First-principles data

formula  symmetry  case  observed  functional  remark  result
HfNbTi₂Si₄  Pmmm  pressurized to 5 GPa  -  r²SCAN  -  distance from Si to its farthest first-shell neighbor 2.955 angstrom; ΔV/V -3.593 %
TaIrO₄  P2₁/c  pressurized to 5 GPa  -  r²SCAN  -  distance from Ta to its farthest first-shell neighbor 2.021 angstrom; ΔV/V -1.594 %
HfZrCl8  P2  +1.5% biaxial strain in the (001) plane, other dimensions held  -  r2SCAN+D3(BJ)  -  average nearest-neighbor distance ⟨d_NN⟩ 2.384 angstrom; minimum first-shell distance around Hf 2.302 angstrom; distance from Hf to its farthest first-shell neighbor 2.638 angstrom
wurtzite boron nitride  -  biaxially strained by -0.8% in the (11-20) plane  -  PET-OMAD-S (machine-learned potential)  -  elastic strain energy 2.356 meV atom⁻¹; mean in-plane stress σ_∥ (positive = tensile) -8.124 GPa
RuPI  P-6m2  -  -  optB88-vdW  -  volume per atom 23 A^3/atom
YGa3N4  Cmmm  on the lattice of YSc3N4  -  LDA  doubtful  electronic density of states near the Fermi level (within about 0.2 eV) 0.133 states/eV per atom
SnSi₄C₂Ge₃  Cm  +1% [001] uniaxial strain  -  GFN1-xTB (tight binding)  -  calculated energy band gap 0.0 eV
NbWS₂Se₂  P-6m2  -1.5% [11-20] uniaxial strain  -  GFN1-xTB (tight binding)  -  volume per atom 17 A^3/atom
HfSnO4  P-4m2  -  -  CHGNet 0.3.0 (machine-learned potential)  without LO-TO splitting  highest Γ-point phonon frequency 611 cm^-1
Li₂HfN₂  P-3m1  -  -  SevenNet-l3i5+D3(BJ) (machine-learned potential)  without LO-TO splitting  highest Γ-point phonon frequency 608 cm^-1
W₃Mo₂  Fmmm  -  -  PET-OMAD-S (machine-learned potential)  -  volume per atom 16 A^3/atom
BaSrIrO₄  I4mm  +4.5% [100]/[001] shear strain  -  PET-OMAD-S (machine-learned potential)  -  elastic strain energy 4.430 meV atom⁻¹; shear stress 2.212 GPa
TaGeSi  I4mm  -  -  GGA-PBE  -  electronic DOS g(E_F) 0.283 states/eV per atom; Fermi-surface average of v_F 7.800 10⁵ m/s
dhcp palladium  P6₃/mmc  P63/mmc before relaxation  Pd (Fm-3m): density 12.02 g/cm³ (at STP)  GGA-PBE  -  ρ 11.53 g/cc; average nearest-neighbor distance ⟨d_NN⟩ 2.779 angstrom; lattice parameter a 2.779 angstrom; length of lattice vector c 9.169 angstrom; minimum pair distance r_min around Pd sites 2.779 angstrom
zinc tin antimonide (ZnSnSb₂)  I-42d  biaxially strained by -1.2% in the (001) plane  -  SevenNet-0 (machine-learned potential)  -  volume per atom 32 A^3/atom
magnesium metagermanate (MgGeO₃)  C2/m  using the MgSiO₃ cell parameters  unstrained MgGeO3 (Pbca): optical gap 5.68 eV (polycrystal, 295 K, diffuse reflectance)  PBE0  -  calculated lowest direct band-gap energy E_dir 5.672 eV
Cr2Tl  I4/mmm  -  -  GGA-PBE  -  lowest Γ-point phonon frequency excluding acoustic modes (imaginary reported as negative) 113.6 cm^-1
MnNiS₂  R-3m  -  -  r²SCAN  doubtful: it includes the strain energy of another functional's geometry  formation energy from the elements -0.6 eV per atom
AlH3  R-3c  -  -  PET-OMAD-S (machine-learned potential)  -  lowest Γ-point phonon frequency excluding acoustic modes (imaginary reported as negative) 272.3 cm^-1
Li₂AgBi  Fm-3m  -  -  WC+SOC  -  electronic density of states near the Fermi level (within about 0.2 eV) 0.280 states/eV per atom; Fermi-surface average of v_F 7.503 10⁵ m/s
8H-ZnS  P63mc  -  a = 3.82, c = 24.96 Å (8H); ZnS (hexagonal, P63mc): density 4.09 g/cm³  r²SCAN  -  lattice parameter a 3.809 angstrom; length of lattice vector c 24.90 angstrom; ρ 4.138 g/cc; average nearest-neighbor distance ⟨d_NN⟩ 2.333 angstrom
InAlPSb  R3m  -  -  GGA-PBE  -  lattice parameter a 4.315 angstrom; length of lattice vector c 21.00 angstrom; ρ 4.333 g/cc; average nearest-neighbor distance ⟨d_NN⟩ 2.510 angstrom; minimum first-shell distance around In 2.624 angstrom; distance from In to its farthest first-shell neighbor 2.857 angstrom
Co3PdSi4  R3  -  -  PET-OMat-S (machine-learned potential)  -  polycrystalline shear modulus in the Voigt-Reuss-Hill approximation 82.43 GPa; isotropic Young's modulus in the Voigt–Reuss–Hill (VRH) scheme 217.3 GPa; elastic stiffness coefficient c11 310.6 GPa; elastic stiffness coefficient c12 141.0 GPa; elastic stiffness coefficient c13 139.9 GPa; elastic stiffness coefficient c33 331.2 GPa
delta′-NbN  P63/mmc  started as P63/mmc  -  GGA-PBE  -  electronic density of states near the Fermi level (within about 0.2 eV) 0.203 states/eV per atom; Fermi-surface average of v_F 4.499 10⁵ m/s
In3Al2GaSe6  -  sheet, +0.75% uniaxial strain along a shortest lattice vector  -  HSE06@PBE  -  calculated energy band gap 2.3 eV
Pd₃Cu₃Sb₂  R-3m  pressurized to 4 GPa  -  PET-OMAD-S (machine-learned potential)  -  volume per atom 15 A^3/atom
Fe₄STe₃  Pmm2  biaxially strained by +1% in the (100) plane  -  BLYP  doubtful: it relaxed to a cell whose proportions differ from the given one's by over 8%  electronic density of states near the Fermi level (within about 0.2 eV) 0.850 states/eV per atom; spin polarization P close to the Fermi level 16.11 %; maximum local spin moment 2.672 Bohr magnetons; elastic strain energy 9.333 meV atom⁻¹; mean in-plane stress σ_∥ (positive = tensile) 1.023 GPa
Ga2AlAs2Sb  Imm2  -1.5% uniaxial strain along [100]  -  r²SCAN  -  distance from Ga to its farthest first-shell neighbor 2.597 angstrom; mean transverse strain ε_trans 0.342 %
α-germanium telluride  R3m  biaxially strained by -0.8% in the (0001) plane  unstrained GeTe (rhombohedral, R3m): highest zone-centre phonon 140 cm⁻¹ (A1 mode, Raman)  LDA  without LO-TO splitting  highest Γ-point phonon frequency 140 cm^-1
CdZn4S5  R3m  -  CdZn4S5 (alloy, F-43m): band gap 3.25 eV (film, 190 nm, optical absorption)  HSE06+D3(BJ)  -  calculated lowest direct band-gap energy E_dir 2.830 eV
CuPt-ordered Ga2PAs  R3m  -  -  GFN1-xTB (tight binding)  -  volume per atom 23 A^3/atom
TiMoIr₃Co₃  P-4m2  -  -  LAK  -  electronic density of states near the Fermi level (within about 0.2 eV) 0.520 states/eV per atom